Calculated properties

crystal, symmetry, system, functional, net magnetic moment [μB per atom], observed
Sr2Cr3As2O2, I-4m2, at 12 GPa, r2SCAN+rVV10, 0.3, -
hexagonal Mn3Ge, P63/mmc, +2.4% biaxial strain in the (11-20) plane, r2SCAN meta-GGA, 2.7, "unstrained Mn3Ge (D0_22, I4/mmm): saturation moment per atom = 0.23 μB (298 K, composition Mn3.4Ge)"
Na2MoBr6, R-3, -, r2SCAN meta-GGA, 0.2, -
tetragonal ZnRh3Ag2, P4/mmm, -, WC, 0.1, -
L10 FePt, P4/mmm, +1% uniaxial strain along [100], HSE06 hybrid DFT, 1.8, unstrained FePt (P4/mmm): net moment = 1.7 μB/atom
orthorhombic In2AlCo4Ge, Pmmm, biaxially strained by +3% in the (001) plane, GAM, 0.3, -
monoclinic Pt6Fe3Sc2Zr, C2/m, -, HISS, 0.7, -
NbCoPdSi2, I-4m2, -, WC, 0.1, -
monoclinic Au2PtNi, P2/m, -, DFT (PBEsol), 0.1, -
orthorhombic Ni3BaO4, Cmmm, cell parameters taken from BaCu3O4, HSE06 hybrid DFT, 0.2, -
orthorhombic Ni2SmP2, Fmmm, biaxially strained by +1% in the (001) plane, HSE06 hybrid DFT, 0.0, -
hexagonal NiAuO2, P6_3/mmc, cell parameters taken from AuRhO2, HSE12s, 0.4, -